Simulation summary

According to PBE, the (111) surface of cubic Mg₃P₂ in Pn3̄m (7.0 Å film) has a calculated band gap Eg of 1.35 eV. When bulk Mg3P2 (Ia-3) is measured, the band gap is 1.6 eV (approximate value).
According to PBE, the (112̄0) surface of trigonal CdHgBeTe₃ in P3m1 (8.9 Å film) has a surface energy per unit area of 0.08 J m-2.
At the PET-OMAD-S (machine-learned potential) level, a neutral Sc-site vacancy (V(Sc)) in hexagonal ScHfSi in P6₃/mmc (36-atom cell, from the pure elements) shows a formation energy of 2.16 eV.
According to PBEsol, a neutral S-site vacancy (V(S)) (site 2 of 5) in monoclinic ordered Cd₀.₄Zn₀.₆S in Cm (30-atom cell, from the pure elements) has a formation energy of 3.22 eV.
According to HSE06@PBE, the (0001) surface of rhombohedral GaAlO₃ in R3̄ (4.5 Å film) has an electron affinity of 2.81 eV.
According to PBEsol, monoclinic LiNbO₃ in C2/m has a calculated band gap Eg of 3.61 eV. Experimentally, LiNbO3 (R3c) has a band gap of 3.76 eV (powder, diffuse reflectance).
At the PBE level, the (001) surface of rocksalt YSb (9.2 Å film) (remark: doubtful: it includes the strain energy of another functional's geometry) shows a surface energy per unit area of 0.55 J m-2.
At the vdW-DF-cx level, tetragonal NaTlGa₂Te₄ in I422 shows a compression modulus of 34 GPa.
According to revPBE, the (001) surface of C49 TiSi₂ (5.3 Å film) (remark: doubtful: it includes the strain energy of another functional's geometry) has a surface energy per unit area of 1.59 J m-2.
At the PBE level, a neutral La-site vacancy (V(La)) in NaCl-type LaSe (32-atom cell) shows an average displacement of first-nearest-neighbor atoms away from the defect site of -0.022 Å and a largest displacement magnitude among host-lattice atoms of 0.022 Å.
At the PBEsol level, monoclinic ScCu₃In₂O₆ in C2/m shows a cell length a of 5.680 Å, a b-axis length of 9.841 Å and a lattice parameter c of 6.022 Å.
According to MACE-MPA-0 (machine-learned potential), a neutral P-site vacancy (V(P)) (next to 1 Al and 3 In) in CuPt-type In₀.₅Al₀.₅P (28-atom cell, from the pure elements) has a formation energy of 1.87 eV.
According to PBE, rhombohedral ordered Sn₀.₂₅Si₀.₂₅Ge₀.₅ in R3m has a cell length a of 4.173 Å and a lattice parameter c of 20.53 Å.
At the SevenNet-l3i5 (machine-learned potential) level, MnNiAl2 in P4/mmm shows an E_f of -0.50 eV atom⁻¹.
At the PBE level, the (100) surface of tetragonal CaPbB₄C₄ in I422 (8.1 Å film) shows a mean nearest-neighbour distance of 1.723 Å, a film thickness (nucleus to nucleus) of 6.950 Å and a min. internuclear distance of 1.432 Å.
According to PBE, monoclinic Hf₃SnS₅Se₂Te in Cm has an average volume per atom of 25.7 Å³/atom.